When Re2SSe3 (P3m1) is calculated with PBE+D3(BJ), the heat of formation is -0.18 eV/atom.
We ran PBE on Co2NCl (#156) (remark: doubtful) and found that its DOS within ~0.2 eV of EF is 0.932 states/eV per atom, its mean magnitude of the group velocity on the Fermi surface is 1.523 10⁵ m/s, its spin polarization near the Fermi level is -36.47 % and its highest spin moment of any atom is 1.592 μB.
When an atomically thin sheet of NbS2 (+1.5% biaxial strain in its plane) is calculated with MACE-MPA-0 (machine-learned potential) (remark: without LO-TO splitting), the highest phonon wavenumber at q = 0 (without LO–TO splitting) is 343 1/cm.
We ran r²SCAN on CaH2GeO4 (#122) (at 9 GPa) and found that its atomic volume is 9.5 Å³/atom.
When Hf2SiN4 (#9) is calculated with PET-OMat-S (machine-learned potential), the heat of formation is -1.39 eV/atom.
We ran PBE+D3(BJ) on In2Se2HI (#25) and found that its atomic volume is 22.7 Å³/atom.
As measured, unstrained PtSe2 (Cd(OH)2 type, P-3m1) has a = 3.728, c = 5.081 Å (293 K, X-ray powder diffraction). As measured, unstrained PtSe2 (P-3m1) has a density of 9.53 g/cm³. We ran PBE+D3(BJ) on 1T-PtSe2 (+2% uniaxial strain along [0001]) and found that its cell length a is 3.760 Å, its c is 4.916 Å, its density ρ is 9.740 g/cm³, its mean nearest-neighbor separation is 2.526 Å, its minimum first-shell coordination distance d_min of Se is 2.526 Å and its longest Se bond length in the first coordination shell is 2.526 Å.
Experimentally, ZrN (Fm-3m) has a C44 of 138 GPa (rock salt), a Poisson's ratio of 0.26 and a Debye temperature of 515 K (B1, calorimetric, computed per mole of metal atoms, not per mole of all atoms, low-temperature specific heat). When rock-salt ZrN (#225) is calculated with r²SCAN, the stiffness matrix element C44 is 127.6 GPa, the Voigt-Reuss-Hill Poisson ratio ν_VRH is 0.249, the speed of sound (longitudinal, polycrystalline) is 8.121 km s⁻¹, the transverse elastic wave velocity in the polycrystal is 4.697 km s⁻¹ and the θD from the mean sound velocity is 676.6 K.
We ran r²SCAN on In3Sb (#25) and found that its atomic volume is 27.8 Å³/atom.
We ran PBE on InGa3Al2N6 (#156) (-2.25% biaxial strain in the (0001) plane, other dimensions held) and found that its calculated bandgap energy is 1.06 eV.
When β-Si3N4 (#176) (+2% biaxial strain in the (0001) plane, other dimensions held) is calculated with GFN1-xTB (tight binding), the hole effective mass (harmonic mean over directions) is 1.805 mₑ, the ΔE vs. the undeformed cell is 13.04 meV atom⁻¹ and the direction-averaged in-plane stress σip (positive for tension) is 8.830 GPa.
We ran CHGNet 0.3.0 (machine-learned potential) on ordered PbS0.5Se0.5 (#166) and found that its atomic volume is 28.6 Å³/atom.
When NbRuO4 (#65) is calculated with PET-OMat-S (machine-learned potential), the minimum optical phonon frequency ω_min at the Γ point (imaginary modes negative) is -84.64 1/cm.
We ran PBE on CuAl2O4 spinel (remark: doubtful) and found that its DOS within ~0.4 eV of EF is 0.451 states/eV per atom and its spin polarization near the Fermi level is -79.15 %.
We ran r2SCAN+rVV10 on InGa3Al2As6 (P3m1) (-0.5% biaxial strain in the (11-20) plane) and found that its me* is 0.11 mₑ.
We ran SevenNet-0 (machine-learned potential) on InGaAlAs3 (#8) and found that its minimum optical phonon frequency ω_min at the Γ point (imaginary modes negative) is 66.32 1/cm.